First-principles data

When Ge2N2O [Cmc21] (under uniaxial strain of +3% in the [010] direction) is calculated with r2SCAN meta-GGA, the lattice parameter along the a axis is 9.263 Å, the b-axis length is 5.948 Å, the c-axis length is 5.114 Å, the calculated density is 4.462 g/cc, the ⟨dNN⟩ is 1.783 Å and the shortest O–neighbor distance in the first coordination shell is 1.758 Å. In experiments on Ge2N2O (Cmc21), a = 9.312, b = 5.755, c = 5.105 Å (time-of-flight neutron diffraction, on the paper's own axes).
We ran r2SCAN meta-GGA on RbKNa2SeS [Imm2] and found that its lattice parameter along the a axis is 6.683 Å, its b-axis length is 6.702 Å, its c-axis length is 15.25 Å, its calculated density is 2.738 g/cc and its ⟨dNN⟩ is 3.004 Å.
When intermetallic YCuIn3 [Fmm2] is calculated with r2SCAN meta-GGA, the lattice parameter along the a axis is 6.164 Å, the b-axis length is 6.167 Å, the c-axis length is 11.89 Å, the calculated density is 7.301 g/cc, the ⟨dNN⟩ is 2.701 Å and the average distance from Y to its 16 nearest neighbors is 3.505 Å.
We ran HSE06+D3 on AgHS [Aem2] (-0.75% biaxial strain in the (100) plane) and found that its lattice parameter along the a axis is 4.771 Å, its b-axis length is 7.516 Å, its c-axis length is 6.371 Å, its calculated density is 4.098 g/cc, its ⟨dNN⟩ is 1.689 Å and its shortest Ag–neighbor distance in the first coordination shell is 2.368 Å.
When wurtzite MgTe [P63mc] ((0001)-plane biaxial strain: +1.5%) is calculated with r2SCAN meta-GGA, the lattice parameter along the a axis is 4.641 Å, the c-axis length is 7.361 Å, the calculated density is 3.674 g/cc, the ⟨dNN⟩ is 2.807 Å, the shortest Te–neighbor distance in the first coordination shell is 2.807 Å and the first-shell Te bond distance (max.) is 2.818 Å. Experimentally, unstrained MgTe (wurtzite, P63mc) has a = 4.54, c = 7.39 Å (298 K) and a density of 3.85 g/cm³.
When the nickel tin nitride Ni3SnN [Pm-3m] ((111)-plane biaxial strain: -3%) is calculated with r2SCAN meta-GGA, the lattice parameter along the a axis is 3.854 Å, the calculated density is 8.992 g/cc, the ⟨dNN⟩ is 2.072 Å, the shortest N–neighbor distance in the first coordination shell is 1.927 Å, the first-shell N bond distance (max.) is 1.927 Å and the strain along the (111) plane normal is 4.786 %.
We ran r2SCAN meta-GGA on intermetallic V4WRu [Cmmm] ((001)-plane biaxial strain: -3%) and found that its lattice parameter along the a axis is 4.118 Å, its b-axis length is 8.770 Å, its c-axis length is 4.366 Å, its calculated density is 10.29 g/cc, its ⟨dNN⟩ is 2.519 Å and its shortest W–neighbor distance in the first coordination shell is 2.535 Å.
When NaSbS2 [Pm] is calculated with GGA-PBEsol, the lattice parameter along the a axis is 4.031 Å, the b-axis length is 3.921 Å, the c-axis length is 5.811 Å, the calculated density is 3.777 g/cc, the ⟨dNN⟩ is 2.551 Å and the angle between the a and c axes of the conventional cell is 91.23 degrees. Experiment gives NaSbS2 (β, NaCl type, high-temperature modification, Fm-3m) a density of 3.6 g/cm³ (X-ray density).
We ran r2SCAN meta-GGA on intermetallic Zr2Zn2GaAl [P-6m2] and found that its lattice parameter along the a axis is 4.293 Å, its c-axis length is 6.483 Å, its calculated density is 6.579 g/cc and its ⟨dNN⟩ is 2.639 Å.
We ran r2SCAN meta-GGA on perovskite KZnF3 [Pm-3m] and found that its lattice parameter along the a axis is 4.051 Å, its calculated density is 4.034 g/cc, its ⟨dNN⟩ is 2.193 Å and its average distance from K to its 12 nearest neighbors is 2.864 Å. Experimentally, KZnF3 (Pm-3m) has a = 4.055 Å and a density of 4.024 g/cm³ (cubic perovskite, 295 K, X-ray density).
When the calcium platinum phosphide CaPt3P [I4mm] is calculated with r2SCAN meta-GGA, the lattice parameter along the a axis is 4.011 Å, the c-axis length is 10.82 Å, the calculated density is 12.52 g/cc and the ⟨dNN⟩ is 2.418 Å.
We ran r2SCAN+rVV10 on NiPTe [P3m1] and found that its lattice parameter along the a axis is 3.652 Å, its c-axis length is 4.691 Å, its calculated density is 6.658 g/cc and its ⟨dNN⟩ is 2.368 Å.
We ran r2SCAN+rVV10 on the ruthenium aluminum chloride RuAlCl6 [R-3m] (under uniaxial strain of +1% in the [0001] direction) (remark: not the ground state) and found that its lattice parameter along the a axis is 11.87 Å, its c-axis length is 5.970 Å, its calculated density is 2.331 g/cc, its ⟨dNN⟩ is 2.335 Å, its shortest Cl–neighbor distance in the first coordination shell is 2.331 Å and its first-shell Cl bond distance (max.) is 2.363 Å.
When intermetallic Ni2AuCu [P4/mmm] is calculated with r2SCAN meta-GGA, the lattice parameter along the a axis is 3.683 Å, the c-axis length is 3.686 Å, the calculated density is 12.55 g/cc and the ⟨dNN⟩ is 2.604 Å.
We ran GGA-PBEsol on SnGeSTe [R3m] and found that its lattice parameter along the a axis is 4.109 Å, its c-axis length is 20.51 Å, its calculated density is 5.832 g/cc, its ⟨dNN⟩ is 2.787 Å, its shortest S–neighbor distance in the first coordination shell is 2.743 Å and its first-shell S bond distance (max.) is 2.908 Å.
We ran GGA-PBEsol on the scandium gallium aluminum nitride ScGaAl2N4 [Cm] (under uniaxial strain of -1% in the [001] direction) and found that its lattice parameter along the a axis is 11.75 Å, its b-axis length is 3.229 Å, its c-axis length is 5.527 Å, its calculated density is 4.034 g/cc, its ⟨dNN⟩ is 1.920 Å and its shortest Al–neighbor distance in the first coordination shell is 1.879 Å.
We ran HSE06 hybrid DFT on ZnGaAlS2O2 [C2] ((001)-plane biaxial strain: -2%) and found that its lattice parameter along the a axis is 6.632 Å, its b-axis length is 9.116 Å, its c-axis length is 4.904 Å, its calculated density is 3.790 g/cc, its ⟨dNN⟩ is 1.945 Å and its shortest Al–neighbor distance in the first coordination shell is 1.767 Å.
We ran GGA-PBEsol on intermetallic TiFe2In [Fm-3m] and found that its lattice parameter along the a axis is 5.991 Å, its calculated density is 8.476 g/cc, its ⟨dNN⟩ is 2.594 Å and its average distance from In to its 8 nearest neighbors is 2.594 Å.
We ran r2SCAN+rVV10 on HfSeTe [C2/m] and found that its lattice parameter along the a axis is 14.50 Å, its b-axis length is 3.872 Å, its c-axis length is 6.681 Å, its calculated density is 7.534 g/cc, its ⟨dNN⟩ is 2.737 Å and its angle between the a and c axes of the conventional cell is 115.2 degrees.
We ran r2SCAN meta-GGA on the strontium magnesium phosphide SrMg2P2 [P-3m1] (under uniaxial strain of +0.8% in the [0001] direction) and found that its lattice parameter along the a axis is 4.287 Å, its c-axis length is 7.314 Å, its calculated density is 2.826 g/cc, its ⟨dNN⟩ is 2.704 Å, its shortest Mg–neighbor distance in the first coordination shell is 2.592 Å and its first-shell Mg bond distance (max.) is 2.642 Å.
We ran HSE06 hybrid DFT on Mg4STe3 [Pmn21] and found that its lattice parameter along the a axis is 8.873 Å, its b-axis length is 7.676 Å, its c-axis length is 7.186 Å, its calculated density is 3.475 g/cc, its ⟨dNN⟩ is 2.589 Å and its average distance from S to its 4 nearest neighbors is 2.476 Å.
When Cs2KCo3Se6 [C2/m] (-1.2% biaxial strain in the (100) plane) is calculated with HSE06 hybrid DFT, the lattice parameter along the a axis is 6.464 Å, the b-axis length is 10.99 Å, the c-axis length is 7.896 Å, the calculated density is 5.851 g/cc, the ⟨dNN⟩ is 2.658 Å and the shortest Se–neighbor distance in the first coordination shell is 2.421 Å.
When CsMg4PAs2 [P4/mmm] is calculated with r2SCAN meta-GGA, the lattice parameter along the a axis is 4.428 Å, the c-axis length is 10.73 Å, the calculated density is 3.244 g/cc and the ⟨dNN⟩ is 2.779 Å.
We ran r2SCAN meta-GGA on intermetallic TaW3 [Cmcm] and found that its lattice parameter along the a axis is 6.395 Å, its b-axis length is 9.045 Å, its c-axis length is 4.515 Å, its calculated density is 18.63 g/cc and its ⟨dNN⟩ is 2.759 Å.
When the indium gallium arsenide In6GaAs7 [R3m] is calculated with r2SCAN meta-GGA, the lattice parameter along the a axis is 4.278 Å, the c-axis length is 73.40 Å, the calculated density is 5.495 g/cc and the ⟨dNN⟩ is 2.602 Å.
When Al4P2AsSb [Pmm2] (under an applied pressure of 1.5 GPa) is calculated with r2SCAN meta-GGA, the lattice parameter along the a axis is 4.001 Å, the b-axis length is 8.014 Å, the c-axis length is 5.654 Å, the calculated density is 3.357 g/cc, the ⟨dNN⟩ is 2.421 Å and the shortest As–neighbor distance in the first coordination shell is 2.423 Å.
When intermetallic FeBe3 [P4/mmm] (under uniaxial strain of -1.6% in the [110] direction) is calculated with GGA-PBEsol (remark: not the ground state), the lattice parameter along the a axis is 3.153 Å, the c-axis length is 3.283 Å, the calculated density is 4.217 g/cc, the ⟨dNN⟩ is 2.215 Å, the shortest Fe–neighbor distance in the first coordination shell is 2.215 Å and the first-shell Fe bond distance (max.) is 2.276 Å.
When Ga4PAs2Sb [Amm2] is calculated with r2SCAN meta-GGA, the lattice parameter along the a axis is 4.053 Å, the b-axis length is 8.118 Å, the c-axis length is 11.47 Å, the calculated density is 5.116 g/cc and the ⟨dNN⟩ is 2.434 Å.
We ran r2SCAN meta-GGA on Pb3Sn2S3Se2 [R3m] (at 2 GPa) and found that its lattice parameter along the a axis is 4.190 Å, its c-axis length is 51.30 Å, its calculated density is 7.110 g/cc, its ⟨dNN⟩ is 2.932 Å, its shortest Se–neighbor distance in the first coordination shell is 2.971 Å and its first-shell Se bond distance (max.) is 3.037 Å.
We ran GGA-PBEsol on the manganese aluminum silicide Mn4Al3Si [P4/mmm] ((001)-plane biaxial strain: +2.25%) and found that its lattice parameter along the a axis is 2.902 Å, its c-axis length is 11.47 Å, its calculated density is 5.651 g/cc, its ⟨dNN⟩ is 2.486 Å, its shortest Si–neighbor distance in the first coordination shell is 2.402 Å and its first-shell Si bond distance (max.) is 2.402 Å.
We ran r2SCAN+D3(BJ) on NSe [C2/c] (at 1 GPa) and found that its lattice parameter along the a axis is 9.472 Å, its b-axis length is 9.533 Å, its c-axis length is 6.305 Å, its calculated density is 4.481 g/cc, its ⟨dNN⟩ is 1.786 Å and its shortest N–neighbor distance in the first coordination shell is 1.784 Å. Experimentally, NSe (monoclinic, C2/c) at ambient pressure has a density of 4.2 g/cm³. Experimentally, NSe (C2/c) has a = 9.65, b = 9.73, c = 6.47 Å (on the paper's own axes).
We ran r2SCAN meta-GGA on GeSiCSn [P3m1] (under an applied pressure of 10 GPa) and found that its lattice parameter along the a axis is 3.610 Å, its c-axis length is 6.027 Å, its calculated density is 5.649 g/cc, its ⟨dNN⟩ is 2.054 Å, its shortest Si–neighbor distance in the first coordination shell is 1.870 Å and its first-shell Si bond distance (max.) is 1.870 Å.